| crystal | space group | system | method | remark | result | experiment |
|---|---|---|---|---|---|---|
| ZnIn₂S₄ | R3m | - | r²SCAN+rVV10 and r²SCAN | - | maximum longitudinal piezoelectric modulus e 1.08 C/m²; largest longitudinal piezoelectric modulus d 17.7 pC/N; largest piezoelectric shear constant d 14.4 pC/N; magnitude of the hydrostatic piezoelectric coefficient d_h 15.4 pC/N; maximum longitudinal piezoelectric voltage coefficient 141 mV m/N; largest squared electromechanical coupling coefficient for thickness vibration 14.3 % | - |
| NH₄LiBeF₄ | Pna2₁ | - | r2SCAN meta-GGA | - | largest linear electro-optic coefficient 1.58 pm/V; (n³r)_max 4.01 pm/V; maximum electro-optic figure of merit n³r/ε (ε along the field) 0.74 pm/V | - |
| BaSr₂Sb₂ | P3̄m1 | T/K = 600 | r²SCAN+rVV10 | - | 100 × F_cubic/F_harmonic at classical thermal displacements 28; percentage of the inverse lifetime of heat-carrying phonons due to four-phonon collisions 12; percent of lattice heat conduction due to interband phonon tunneling 12 | - |
| ordered Mg₀.₅Cd₀.₅Te | I4̄2d | - | r²SCAN+rVV10 | - | rms atomic displacement of magnesium per Cartesian direction at 0 K 0.064 Å; rms atomic displacement of cadmium per Cartesian direction at 0 K 0.049 Å; rms atomic displacement of tellurium per Cartesian direction at 0 K 0.044 Å | - |
| Mg2ScNbO6 | R3 | - | r2SCAN meta-GGA | - | static k value 19.5 | - |
| BiAu₃O₆ | C2/m | T/K = 600 | r2SCAN meta-GGA | - | v_median of heat carriers along the axis of smallest κ 1.1 km/s; median phonon lifetime (heat-carrying modes, minimum-κ direction) 2.5 ps | - |
| Ba2InOsO6 | Fm-3m | at 600 K | r2SCAN meta-GGA | - | frequency at which the normalised accumulated lattice thermal conductivity for 100 nm crystallites reaches 50% 82 cm⁻¹; frequency at which the normalised accumulated lattice thermal conductivity for 100 nm crystallites reaches 90% 268 cm⁻¹ | - |
| Sr₆BiAl(BO₃)₆ | R3̄ | - | r2SCAN meta-GGA | - | strontium phonon band centre 136 cm⁻¹; bismuth phonon band centre 105 cm⁻¹; aluminum phonon band centre 401 cm⁻¹; boron phonon band centre 900 cm⁻¹; oxygen phonon band centre 467 cm⁻¹ | - |
| SrCu₂SiSe₄ | I222 | CB electrons | HSE06 with spin–orbit coupling | - | thermopower at 900 K for a doping level of 1e+18 cm⁻³ -516 μV/K; thermopower at 900 K for a doping level of 1e+19 cm⁻³ -320 μV/K; thermopower at 900 K for a doping level of 1e+20 cm⁻³ -146 μV/K | - |
| Cu2SiTe3 | Cc | - | r²SCAN+rVV10 | - | frequency of the highest phonon mode 375 cm⁻¹; highest LO phonon frequency at Γ 366 cm⁻¹; ⟨ω_ph⟩ 154 cm⁻¹; Debye temperature from the mean phonon frequency 295 K; maximum phonon gap 79 cm⁻¹; vibrational zero-point energy 28.6 meV/atom | - |
| GaS | P6̄m2 | T/K = 300 | r²SCAN+rVV10 | - | a-axis phonon thermal conductivity κ_ph 41 W/mK; b-direction phonon thermal conductivity k_ph 41 W/mK; c-axis lattice thermal conductivity 2.3 W/mK | GaS (P63/mmc): thermal conductivity = 10 W/(m K) (single crystal, in the basal plane, 295 K, steady-state heat flow) |
| Mg₂CdTeSe₂ | Cmc2₁ | holes in the valence band | r²SCAN with spin–orbit coupling | - | thermopower at 300 K for a doping level of 1e+18 cm⁻³ 562 μV/K; thermopower at 300 K for a doping level of 1e+19 cm⁻³ 368 μV/K; thermopower at 300 K for a doping level of 1e+20 cm⁻³ 196 μV/K; thermopower at 300 K for a doping level of 1e+21 cm⁻³ 64 μV/K | - |
| KNa2BN2 | I4/mmm | - | r2SCAN meta-GGA | - | heat of formation -0.66 eV atom⁻¹ | - |
| Cu₂CdGeTeS₃ | Cm | - | r2SCAN meta-GGA | - | slope of E_g(T) at 300 K from lattice expansion alone -0.12 meV/K; lattice expansion contribution to the zero-point renormalization of the band gap -23 meV; thermal expansion (TE) correction to the static-lattice bandgap at 300 K -45 meV | - |
| BaMgO₂ | P3₁21 | - | r2SCAN meta-GGA | - | average volume per atom 17.0 A^3/atom | - |
| LiPF₆ | R3̄ | - | r2SCAN meta-GGA | - | NN P–F separation 1.61 Å; NN Li–F separation 2.02 Å | - |
| wadeite-type Rb₂SnSi₃O₉ | - | T/K = 600 | r2SCAN meta-GGA | - | phononic part of the thermal conductivity 1.5 W/mK; phonon thermal conductivity of the isotopically pure crystal 1.5 W/mK; lattice thermal conductivity κ_L for 100 nm grains 1.4 W/mK; lattice component of thermal diffusivity 0.60 mm²/s; ρc_v 2.55 MJ/(m³ K); mode-heat-capacity-weighted average anharmonic linewidth as a percentage of frequency 5.5 | - |
| Ba₃AgBiO₆ | R3̄c | - | r2SCAN meta-GGA | - | rms displacement of O along c at 298 K 0.107 Å; rms vibrational amplitude of oxygen in a direction perpendicular to c at 298 K 0.109 Å | - |
| V₅Ge₃ | P6₃/mcm | - | r2SCAN meta-GGA | - | vibrational free energy at 50 K 40 meV/atom; vibrational free energy at 100 K 38 meV/atom; vibrational free energy at 200 K 25 meV/atom; vibrational free energy at 298 K 2 meV/atom; vibrational free energy at 600 K -111 meV/atom; vibrational free energy at 1000 K -318 meV/atom | - |
| CsCa(CO₃)F | P6̄2m | - | r2SCAN meta-GGA | - | second-order elastic constant C11 99.9 GPa; second-order elastic constant C12 38.1 GPa; second-order elastic constant C13 30.0 GPa; second-order elastic constant C33 95.1 GPa; second-order elastic constant C44 22.7 GPa | - |
| cherepanovite (RhAs) | - | - | r2SCAN meta-GGA | - | electron–phonon coupling constant λ 0.44; relative contribution of the three lowest phonon branches to λ 20 %; superconducting T_c 0.54 K; anisotropic superconducting transition temperature 0.68 K; T_c^McMillan 0.61 K; superconducting transition temperature from the Allen–Dynes formula 0.62 K | superconducting temperature = 0.58 K (B31) |
| UO₂(H₂AsO₄)₂·H₂O | C2/c | CB electrons | r²SCAN with spin–orbit coupling | The electrons are so heavy that they may hop rather than move in bands, which the calculation assumes | thermopower at 900 K for a doping level of 1e+18 cm⁻³ -818 μV/K; thermopower at 900 K for a doping level of 1e+19 cm⁻³ -620 μV/K; thermopower at 900 K for a doping level of 1e+20 cm⁻³ -421 μV/K; thermopower at 900 K for a doping level of 1e+21 cm⁻³ -218 μV/K | - |
| BaCa₄Co₂N₄ | P4/ncc | T/K = 600 | r2SCAN meta-GGA | - | upper cut-off frequency enclosing 50% of the integrated spectral thermal conductivity κ(ω) 50 cm⁻¹; upper cut-off frequency enclosing 90% of the integrated spectral thermal conductivity κ(ω) 156 cm⁻¹ | - |
| TlFe3(SO4)2(OH)6 | R-3m | - | r²SCAN+U | - | vibrational free energy at 50 K 133 meV/atom; vibrational free energy at 100 K 132 meV/atom; vibrational free energy at 200 K 124 meV/atom; vibrational free energy at 298 K 110 meV/atom; vibrational free energy at 600 K 39 meV/atom; vibrational free energy at 1000 K -103 meV/atom | - |